When Mn2As5P3 (P1) is calculated with MS0, the electron effective mass m* is 0.74 m_e. We ran TPSS on GaAl2BAs4 (P3m1) and found that its average volume per atom is 21.0 Å³/atom. When Sn6S5Te (C2/m) is calculated with DFT-r2SCAN, the average volume per atom is 26.1 Å³/atom. We ran CHGNet 0.3.0 (machine-learned potential) on Hf3SnO8 (I-42m) and found that its average volume per atom is 11.5 Å³/atom. We ran rMS-RPBEl on NaSr2AsO (P4/mmm) and found that its electron effective mass m* is 0.24 m_e. When B2Al2NAsP2 (C2) is calculated with DFT (LDA) (remark: doubtful: it includes the strain energy of another functional's geometry), the energy of mixing ΔE_mix (reference states: B2Al2NP3 and B2Al2NAs3, both in space group C2) is -19.61 meV per atom. We ran DFT-HSE06 on VNb2CN2 (Amm2) and found that its electronic density of states near the Fermi level (within about 0.2 eV) is 0.368 states/eV per atom. When ScAlSi (Cmcm) is calculated with DFT-HSE06, the electronic density of states near the Fermi level (within about 0.2 eV) is 0.275 states/eV per atom, the polycrystalline shear modulus in the Voigt-Reuss-Hill approximation is 75.08 GPa, the Young's modulus E in the Hill approximation is 181.6 GPa, the Poisson's ratio from the Hill-averaged bulk and shear moduli is 0.209, the polycrystalline longitudinal sound velocity is 7.961 km/s and the transverse sound velocity v_t of the polycrystalline aggregate is 4.826 km/s. We ran DFT-HSE06 on CoNi2CuAl4 (Pmmm) and found that its average volume per atom is 11.9 Å³/atom. We ran OFR2 on Pt3Cu (P4/mmm) and found that its electronic density of states near the Fermi level (within about 0.4 eV) is 1.217 states/eV per atom. We ran B3LYP on BeHgMg2S4 (R3m) and found that its elastic tensor component C33 is 128.9 GPa, its elastic tensor component C44 is 19.72 GPa, its Poisson's ratio from the Hill-averaged bulk and shear moduli is 0.351, its polycrystalline longitudinal sound velocity is 4.836 km/s, its transverse sound velocity v_t of the polycrystalline aggregate is 2.319 km/s and its Debye temperature from elastic constants is 277.2 K. When Ba2STe (R-3m) is calculated with DFT-PBEsol (remark: without LO-TO splitting), the top zone-centre optical mode is 169 1/cm. When CuMn2SnO6 (R3) is calculated with DFT-PBEsol (remark: without LO-TO splitting), the top zone-centre optical mode is 575 1/cm. We ran PET-OMAD-S (machine-learned potential) on In2B2AsSb3 (Pmm2) (remark: without LO-TO splitting) and found that its top zone-centre optical mode is 514 1/cm. When MgCu2SiSSe3 (Cm) is calculated with DFT (LDA), the electron effective mass m* is 0.15 m_e. We ran DFT-r2SCAN on Hf2N2S (Immm) (remark: without LO-TO splitting) and found that its top zone-centre optical mode is 688 1/cm. When InGa2AlSb4 (Cm) is calculated with PET-OMAD-S (machine-learned potential) (remark: without LO-TO splitting), the top zone-centre optical mode is 306 1/cm. We ran DFT-HSE06 on Y4Ir2AgAuC2 (I4/mmm) and found that its electronic density of states near the Fermi level (within about 0.2 eV) is 0.235 states/eV per atom. When ZrVInC (P-3m1) is calculated with DFT-PBEsol, the average volume per atom is 15.5 Å³/atom. Measurements on ZnSe0.5Te0.5 (alloy, F-43m) find a band gap of 2.12 eV. When Zn2SeTe (P3m1) is calculated with HISS+SOC, the theoretical lowest direct band-gap energy E_dir is 1.512 eV and the harmonic mean of the directional hole effective masses is 0.284 m_e. We ran r²SCAN-L on PdAgZn (I4mm) and found that its ΔH_f is -0.26 eV atom⁻¹. We ran DFT-HSE06 on Ba2MgSeO6 (Fm-3m) and found that its electron effective mass m* is 0.34 m_e. When HgZnSeTe (R3m) is calculated with SevenNet-l3i5+D3(BJ) (machine-learned potential), the average volume per atom is 28.9 Å³/atom. We ran r²SCAN+D3(BJ) on TiSnTaSe6 (P3m1) and found that its electronic density of states near the Fermi level (within about 0.2 eV) is 0.328 states/eV per atom. When tetragonal Fe2B (I4/mcm) (at 8 GPa) is calculated with DFT-HSE06 (remark: without LO-TO splitting), the top zone-centre optical mode is 591 1/cm. When TaNbW2 (Fm-3m) is calculated with DFT-r2SCAN, the ΔH_f is -0.06 eV atom⁻¹. We ran DFT-r2SCAN on WMo2 (Fd-3m) and found that its avg. NN distance r_NN is 2.725 Å, its cell parameter a is 7.288 Å and its average distance from the Mo site to its 6 nearest neighbors is 2.577 Å. Experimentally, PtS (P42/mmc) has a volume of 18.36 Å³/atom (diffraction). When tetragonal platinous sulfide is calculated with PET-OMat-S (machine-learned potential), the average volume per atom is 19.0 Å³/atom. When TaNbAl4 (F-43m) (in the ZrNbAl4 lattice) is calculated with DFT-PBEsol, the electronic density of states near the Fermi level (within about 0.2 eV) is 0.705 states/eV per atom, the direction-averaged ω_p is 4.847 eV and the bulk resistivity × MFP, directional mean is 10.62 10⁻¹⁶ Ω m². When Fe2Co3Ni (P4mm) is calculated with GAM, the ΔH_f is 0.00 eV atom⁻¹. When Sn2PtSe6 (P-31m) (+0.75% biaxial strain in the (0001) plane) is calculated with DFT-HSE06, the theoretical band-gap energy is 1.42 eV. When AuCd2AlSe4 (I-42m) is calculated with DFT (LDA), the average volume per atom is 25.3 Å³/atom.